Q: What does r2SCAN+rVV10 give for Ag<sub>2</sub>NbRbS<sub>4</sub> (I222, No. 23)?
A: The density is 4.34 g/cm³, the energy above competing phases is 42 meV/atom and the cohesive energy is 4.11 eV/atom.

Q: What does DFT (r2SCAN) give for Hf<sub>2</sub>O<sub>7</sub>Tm<sub>2</sub> (Ama2, No. 40) (remark: 4f moments left out)?
A: The net moment is 0.00 μB per atom.

Q: What does r2SCAN+rVV10 give for AsCs<sub>2</sub>Se<sub>2</sub> (C2/m, No. 12)?
A: The energy of formation is -1.01 eV per atom.

When GaLiO6Si2 (C2/c) is measured, the volume is 10.12 Å³/atom (303 K, diffraction).
Q: What does DFT (r2SCAN) give for GaLiO<sub>6</sub>Si<sub>2</sub> clinopyroxene (C2/c, No. 15)?
A: The volume is 10.2 Å³ per atom.

Q: What does G0W0 from r2SCAN give for Rb6In2NHS5 (P1) (start: r²SCAN)?
A: The least direct gap by G0W0 from r2SCAN is 3.75 eV and the excess of the least direct gap over the band gap by G0W0 from r2SCAN is 0.04 eV.

Q: What does DFT (r2SCAN) give for the (210) surface of Pt4Be (I4/m)?
A: The surface energy is 1.62 J/m².

Task: estimate the DFT (r2SCAN) result for NiPdSi (Pnma, No. 62).
Answer: density 8.59 g/cm³, energy above competing phases 22 meV/atom, cohesive energy 5.10 eV/atom and states at Fermi level 0.20 per eV per atom

Task: estimate the r2SCAN+U+rVV10 result for CuN<sub>2</sub>O<sub>6</sub> (Pbca, No. 61) (remark: the magnetic order is undecided).
Answer: largest atomic moment 0.72 μB, magnetisation 0.00 T and lead of parallel spins over the best other order -1 meV per magnetic atom

Q: What does r2SCAN+rVV10 give for MoSe<sub>2</sub> (P-6m2, No. 187)?
A: The net moment is 0.00 μB per atom.

Task: estimate the hybrid DFT (HSE06) result for In<sub>17</sub>Mo<sub>2</sub>O<sub>36</sub>RuSb (P1, No. 1).
Answer: computed band gap 2.38 eV

Task: estimate the DFT (r2SCAN) result for IrMg<sub>2</sub> (I4/mmm, No. 139).
Answer: energy of formation -0.35 eV per atom

Task: estimate the DFT (r2SCAN) result for CaO<sub>5</sub>ReTl (Cmcm, No. 63).
Answer: density 6.56 g/cm³, energy above competing phases -14 meV/atom and cohesive energy 5.33 eV/atom

Q: What does DFT (r2SCAN) give for interstitial H in TiNbCN (P4/mmm) (remark: in a cell of 16 atoms)?
A: The binding energy of one added H atom is -1.88 eV and the volume that one added H atom takes up is 3.8 Å³.

Q: What does r2SCAN+rVV10 give for the (100) surface of SnVO4 (Cmmm)?
A: The surface energy is 1.13 J/m².

Task: estimate the DFT (r2SCAN) result for the (001) face of Ge<sub>3</sub>Ni<sub>7</sub> (C2/c, No. 15).
Answer: adsorption energy of whole H2O in r2SCAN -0.51 eV

Task: estimate the DFT (r2SCAN) result for CCr<sub>2</sub>Ge MAX phase.
Answer: largest atomic moment 1.94 μB, magnetisation 0.00 T, size of the spin polarisation at Fermi level 0.00 % and lead of parallel spins over the best other order -52 meV per magnetic atom

Q: What does DFT (r2SCAN) give for the (021) face of BiNa<sub>6</sub>O<sub>8</sub>Ta (P2, No. 3)?
A: The surface energy is 0.77 J/m².

Q: What does r2SCAN+rVV10 give for AsRbTb<sub>2</sub>Te<sub>2</sub> (P-3m1, No. 164) (remark: 4f moments left out)?
A: The net moment is 0.00 μB per atom.

Q: What does DFT (r2SCAN) give for Al<sub>3</sub>Eu (P6<sub>3</sub>/mmc, No. 194)?
A: The shear modulus is 48 GPa and the Young's modulus is 115 GPa.

Q: What does hybrid DFT (HSE06) give for Al<sub>6</sub>Cd<sub>2</sub>Te<sub>11</sub> (P1, No. 1)?
A: The computed band gap is 2.41 eV.

Q: What does DFT (r2SCAN) give for Li3Sr4Mg3Ga4Al6N15 (P1)?
A: The volume is 12.4 Å³ per atom.

Q: What does DFT (r2SCAN) give for MoN<sub>3</sub>W<sub>2</sub> (P4/mmm, No. 123)?
A: The bulk modulus is 360 GPa.

When AgGaSeS (alloy, I-42d) is measured, the band gap is 2.33 eV (nanostructure, UV-vis absorption edge extrapolation).
Q: What does hybrid DFT (HSE06) give for AgGaSeS (Cc)?
A: The computed least direct gap is 1.78 eV, the density is 5.13 g/cm³ and the energy above competing phases is 4 meV/atom.

Q: What does DFT (r2SCAN) give for copper dissolved at low concentration in C<sub>3</sub>Ta<sub>2</sub>Zr (C2/c, No. 15)?
A: The heat of solution of Cu is 2.82 eV, the heat of solution of Cu at saturation is 2.82 eV, the change of volume by one atom of Cu is 8.6 Å³ and the excess of the heat at saturation over that from the element is 0.00 eV.

Task: estimate the DFT (r2SCAN) result for AlCo<sub>4</sub>Sc<sub>3</sub> (I4/mmm, No. 139).
Answer: bulk modulus 108 GPa

As measured, VS (hexagonal, P63/mmc) has a density of 4.89 g/cm³ (theoretical density).
Task: estimate the r2SCAN+rVV10 result for VS (C2/m).
Answer: density 4.35 g/cm³, energy above competing phases 99 meV/atom and cohesive energy 5.24 eV/atom

Q: What does DFT (r2SCAN) give for the (01-15) face of Mg<sub>2</sub>Si<sub>2</sub>TeY<sub>2</sub> (R-3m, No. 166)?
A: The adsorption energy of whole NH3 in r2SCAN is -1.12 eV.

Q: What does DFT (r2SCAN) give for Co3NiIr2 (P-62m)?
A: The volume is 12.1 Å³ per atom.

Task: estimate the hybrid DFT (HSE06) result for CaO<sub>4</sub>Rb<sub>2</sub>Si (I-4, No. 82).
Answer: net moment 0.00 μB per atom

Q: What does r2SCAN+rVV10 give for BaHg<sub>3</sub>Te<sub>5</sub>Zn (P2<sub>1</sub>3, No. 198)?
A: The density is 7.07 g/cm³ and the cohesive energy is 2.46 eV/atom.

Q: What does DFT (r2SCAN) give for Ba<sub>2</sub>KLi<sub>3</sub>O<sub>9</sub>Y<sub>2</sub>Zr (C222<sub>1</sub>, No. 20)?
A: The shear modulus is 51 GPa and the Young's modulus is 129 GPa.

Task: estimate the DFT (r2SCAN) result for Ag<sub>3</sub>Ge<sub>2</sub>NaO<sub>6</sub> (C2/m, No. 12).
Answer: density 6.71 g/cm³, energy above competing phases -23 meV/atom and cohesive energy 4.14 eV/atom